{"compound": "PbSn", "space_group": "R-3m", "system": "+3% biaxial strain in the (10-10) plane", "method": "PBE", "volume [Å³/atom]": 30.7}
{"compound": "hexagonal-diamond Ge", "space_group": "P6_3/mmc", "method": "GFN1-xTB (tight binding)", "volume [Å³/atom]": 24.4, "experiment": "Ge (Fd-3m): volume = 22.64 Å³/atom (298 K, diffraction)"}
{"compound": "CoNi3Si8", "space_group": "P4/mmm", "method": "MACE-MPA-0 (machine-learned potential)", "volume [Å³/atom]": 13.3}
{"compound": "ordered Ta0.5Nb0.5", "space_group": "Cmmm", "method": "PET-OMAD-S (machine-learned potential)", "volume [Å³/atom]": 17.6}
{"compound": "Bi2Al4O9", "space_group": "Pbam", "system": "-2% biaxial strain in the (001) plane", "method": "PBE", "volume [Å³/atom]": 12.1, "experiment": "unstrained Bi2Al4O9 (Pbam): volume = 11.90 Å³/atom (diffraction)"}
{"compound": "MgTiGeO5", "space_group": "Amm2", "system": "+1.5% biaxial strain in the (100) plane", "method": "rigid-ion Morse (force field)", "volume [Å³/atom]": 11.4}
{"compound": "MnZnAl4Te8", "space_group": "C2", "system": "-1% biaxial strain in the (001) plane", "method": "PBEsol", "volume [Å³/atom]": 29.7}
{"compound": "9R-BaGeO3", "method": "PBEsol", "volume [Å³/atom]": 13.0}
{"compound": "MnNbSb2", "space_group": "P-3m1", "method": "PET-OMat-S (machine-learned potential)", "volume [Å³/atom]": 21.0}
{"compound": "ordered Mg0.5Cd0.5S", "space_group": "P3m1", "system": "at 8 GPa", "method": "LDA", "volume [Å³/atom]": 20.7}
{"compound": "PbGeO2", "space_group": "Cmc2_1", "method": "SevenNet-l3i5 (machine-learned potential)", "volume [Å³/atom]": 17.1}
{"compound": "Sc2O3", "space_group": "R3m", "system": "-2.4% uniaxial strain along [11-20]", "method": "rigid-ion Morse (force field)", "volume [Å³/atom]": 12.6, "experiment": "unstrained Sc2O3 (Ia-3): volume = 11.92 Å³/atom (diffraction)"}
{"compound": "Ni5AgSn2", "space_group": "Amm2", "method": "PBEsol", "volume [Å³/atom]": 13.3}
{"compound": "Cd3BiSbAs2", "space_group": "P-6m2", "method": "LDA", "volume [Å³/atom]": 32.3}
{"compound": "YbGeP2", "space_group": "P3m1", "system": "at 4 GPa", "method": "r²SCAN", "volume [Å³/atom]": 20.3}
{"compound": "KLaZrNbO6", "space_group": "F-43m", "system": "at 10 GPa", "method": "PBEsol", "volume [Å³/atom]": 12.8}
{"compound": "Cs2NiO2", "space_group": "I4/mmm", "method": "PBEsol", "volume [Å³/atom]": 25.4}
{"compound": "La4Y2O9", "space_group": "R3", "system": "-1% biaxial strain in the (0001) plane", "method": "PBEsol", "volume [Å³/atom]": 15.0}
{"compound": "Li6MoO6", "space_group": "R-3", "method": "PBE", "volume [Å³/atom]": 9.9}
{"compound": "Na2Ga2Se3Te", "space_group": "P3m1", "method": "PBE+D3(BJ)", "volume [Å³/atom]": 24.6}
{"compound": "Ag2S", "space_group": "Cmcm", "method": "PBEsol", "volume [Å³/atom]": 19.4, "experiment": "Ag2S (P21/c): volume = 17.97 Å³/atom (diffraction)"}
{"compound": "FeB-type TiSi", "system": "-3.6% uniaxial strain along [010]", "method": "PBE", "volume [Å³/atom]": 14.7}
{"compound": "gamma-Fe", "method": "r²SCAN", "remark": "not the ground state; doubtful", "volume [Å³/atom]": 12.1, "experiment": "volume = 11.58 Å³/atom (diffraction)"}
{"compound": "cubic BaTiO3", "system": "+1.5% uniaxial strain along [111]", "method": "LDA", "volume [Å³/atom]": 12.4, "experiment": "unstrained BaTiO3 (Pm-3m): volume = 13.61 Å³/atom (diffraction)"}
{"compound": "GeBi4Te7", "space_group": "P-3m1", "system": "-1.5% uniaxial strain along [1-100]", "method": "rVV10", "volume [Å³/atom]": 34.6}
{"compound": "33R-SiC", "space_group": "R3m", "system": "-2% uniaxial strain along [1-100]", "method": "PET-OMat-S (machine-learned potential)", "volume [Å³/atom]": 10.3, "experiment": "unstrained SiC (P3m1): volume = 10.34 Å³/atom (diffraction)"}
{"compound": "YInGa6N8", "space_group": "C2/m", "method": "r²SCAN", "volume [Å³/atom]": 10.7}
{"compound": "ordered Cd0.8Hg0.2S0.2Se0.8", "space_group": "R3m", "system": "at 4 GPa", "method": "PBEsol", "volume [Å³/atom]": 26.0}
{"compound": "MgCu2-type CaAl2", "method": "PBE", "volume [Å³/atom]": 21.5, "experiment": "volume = 21.49 Å³/atom (diffraction)"}
{"compound": "NaNbO2", "space_group": "P-6m2", "method": "PBE", "volume [Å³/atom]": 11.7, "experiment": "NaNbO2 (P63/mmc): volume = 11.01 Å³/atom (diffraction)"}
{"compound": "Hf2CSi", "space_group": "R-3m", "system": "-2% biaxial strain in the (0001) plane", "method": "SevenNet-0 (machine-learned potential)", "volume [Å³/atom]": 15.5}
{"compound": "ordered In0.5Ga0.5Se0.5Te0.5", "space_group": "Cm", "method": "rev-vdW-DF2", "volume [Å³/atom]": 27.8}